Calculated properties

DFT-LDA gives monoclinic Ge2Si5 (#8) a theoretical largest spacing between adjacent energy levels near the Fermi level of 0.499 eV and a theoretical energy gap between occupied and unoccupied states of 0.499 eV.
LAK gives ilmenite-type MgGeO3 (#148) a theoretical largest spacing between adjacent energy levels near the Fermi level of 4.973 eV and a theoretical energy gap between occupied and unoccupied states of 4.973 eV. Measurements on MgGeO3 (Pbca) find an optical gap of 5.68 eV (polycrystal, 295 K, diffuse reflectance).
r2SCAN meta-GGA predicts that Ge_Ga in rhombohedral indium gallium oxide InGaO3 (#161) (1/8 substitution) has a theoretical largest spacing between adjacent energy levels near the Fermi level of 2.154 eV and a theoretical energy gap between occupied and unoccupied states of 0.000 eV. Measurements on undoped InGaO3 (β-Ga2O3 type, C2/m) find a band gap of 3.3 eV (approximate).
PBE0 gives neutral Se_i in rhombohedral SnGeSSe (#160) (cell size N_atoms = 28) a theoretical largest spacing between adjacent energy levels near the Fermi level of 1.211 eV and a theoretical energy gap between occupied and unoccupied states of 1.211 eV.
GFN1-xTB (tight binding) gives B substituting for Si (site 1 of 2) in GeSi4C5 (Imm2) (25% B) a theoretical largest spacing between adjacent energy levels near the Fermi level of 2.014 eV and a theoretical energy gap between occupied and unoccupied states of 0.000 eV.
PBE+D3(BJ) predicts that trigonal Ga4Te2SeS (#156) has a theoretical largest spacing between adjacent energy levels near the Fermi level of 0.279 eV and a theoretical energy gap between occupied and unoccupied states of 0.279 eV.
DFT (PBEsol) predicts that triclinic copper tin fluoride CuSnF6 (#2) has a theoretical largest spacing between adjacent energy levels near the Fermi level of 1.648 eV and a theoretical energy gap between occupied and unoccupied states of 0.169 eV.
DFT-LDA predicts that neutral V_P in indium phosphide InP (cell size N_atoms = 32) (remark: doubtful) has a theoretical largest spacing between adjacent energy levels near the Fermi level of 0.759 eV. When undoped InP (sphalerite, F-43m) is measured, the band gap is 1.3 eV.
HSE06@PBE predicts that trigonal ordered Ga0.5Al0.5N (#156) has a theoretical largest spacing between adjacent energy levels near the Fermi level of 3.990 eV and a theoretical energy gap between occupied and unoccupied states of 3.990 eV.
DFT (PBE) gives Si substituting for Al in ScAlN2 (P3m1) (16.7% Si) (remark: doubtful: the moment doesn't fit the electron count, so bands are partly filled on this k-mesh) a theoretical largest spacing between adjacent energy levels near the Fermi level of 2.532 eV and a theoretical energy gap between occupied and unoccupied states of 0.000 eV.
HSEsol gives neutral V_Se (next to 3 W) in hexagonal ordered W0.5Mo0.5Se2 (#187) (cell size N_atoms = 24) a theoretical largest spacing between adjacent energy levels near the Fermi level of 1.066 eV and a theoretical energy gap between occupied and unoccupied states of 1.066 eV. Experimentally, W0.5Mo0.5Se2 (monolayer, P63/mmc) has an optical gap of 1.57 eV (monolayer, 300 K, photoluminescence).
r2SCAN meta-GGA predicts that CdZn3S3Se (P3m1) (under +3% of biaxial strain in the (0001) plane (on the ordered crystal's own axes)) has a theoretical largest spacing between adjacent energy levels near the Fermi level of 1.908 eV and a theoretical energy gap between occupied and unoccupied states of 1.908 eV.
HSE03 gives SnPS3 (Pc) a theoretical largest spacing between adjacent energy levels near the Fermi level of 2.650 eV and a theoretical energy gap between occupied and unoccupied states of 2.650 eV.
HSE06+D3(BJ) gives Al2PAs (R3m) a theoretical largest spacing between adjacent energy levels near the Fermi level of 2.093 eV and a theoretical energy gap between occupied and unoccupied states of 2.093 eV.
GFN1-xTB (tight binding) predicts that B_Si (site 2 of 3) in monoclinic ordered Ge0.4Si0.6 (#12) (x_B = 5.56%) (remark: doubtful: the k-points may have missed a band edge, or a crossing of bands) has a theoretical largest spacing between adjacent energy levels near the Fermi level of 0.332 eV and a theoretical energy gap between occupied and unoccupied states of 0.000 eV.
r2SCAN meta-GGA gives neutral V_Zr (8-fold site) in tetragonal Zr3GeO8 (#121) (cell size N_atoms = 24) a theoretical largest spacing between adjacent energy levels near the Fermi level of 4.009 eV and a theoretical energy gap between occupied and unoccupied states of 0.000 eV.
HSE06@PBE predicts that a neutral P-on-As antisite (site 1 of 2) in Al4PAs3 (Pmm2) (32-atom cell) has a theoretical largest spacing between adjacent energy levels near the Fermi level of 1.994 eV and a theoretical energy gap between occupied and unoccupied states of 1.994 eV.
DFT (PBEsol) gives Ga substituting for In in corundum-type In2O3 (R-3c) (1 in 12) a theoretical largest spacing between adjacent energy levels near the Fermi level of 1.162 eV and a theoretical energy gap between occupied and unoccupied states of 1.162 eV. When undoped In2O3 (corundum (α), R-3c) is measured, the optical gap is 3.7 eV.
HSE03 gives In_Zn in wurtzite ZnTe (+0.8% biaxial strain in the (0001) plane, 1/18 doping) a theoretical largest spacing between adjacent energy levels near the Fermi level of 1.236 eV, a theoretical energy gap between occupied and unoccupied states of 0.000 eV, a net spin magnetic moment per cell of 1 Bohr magnetons and a highest spin moment of any atom of 0.201 Bohr magnetons. In the lab, ZnTe (P63mc) shows a band gap of 2.3 eV (nanostructure, micro-photoluminescence of single nanowires at room temperature).
r2SCAN meta-GGA predicts that neutral V_N (site 3 of 8) in monoclinic ordered Ge0.5Si2.5N4 (#6) (cell size N_atoms = 42) has a theoretical largest spacing between adjacent energy levels near the Fermi level of 1.754 eV and a theoretical energy gap between occupied and unoccupied states of 0.000 eV.
r2SCAN+D3(BJ) gives I_S (site 2 of 6) in trigonal ordered SnS1.5Se0.5 (#156) (x_I = 5.56%) a theoretical largest spacing between adjacent energy levels near the Fermi level of 0.676 eV and a theoretical energy gap between occupied and unoccupied states of 0.000 eV.
r2SCAN meta-GGA predicts that neutral O_i in alpha-cristobalite GeO2 (#92) (cell size N_atoms = 24) has a theoretical largest spacing between adjacent energy levels near the Fermi level of 2.750 eV and a theoretical energy gap between occupied and unoccupied states of 2.750 eV. In the lab, undoped GeO2 (rutile, P42/mnm) shows a band gap of 4.6 eV (single crystal, spectroscopic ellipsometry).
PBE0@PBE gives Sr substituting for Ca in rorisite (CaFCl) (P4/nmm) (1 in 8) a theoretical largest spacing between adjacent energy levels near the Fermi level of 8.166 eV and a theoretical energy gap between occupied and unoccupied states of 8.166 eV.
DFT-LDA predicts that Ge_Al (4-fold site) in monoclinic indium gallium aluminum selenide InGaAl2Se6 (#8) (x_Ge = 16.7%) has a theoretical largest spacing between adjacent energy levels near the Fermi level of 0.499 eV and a theoretical energy gap between occupied and unoccupied states of 0.000 eV.